How well do first-principles methods describe C14H20O6 (P-1)?

Volume. In the lab it is 9.40 Å³/atom (294 K, diffraction). Calculations give 8.79 Å³/atom with r²SCAN+rVV10.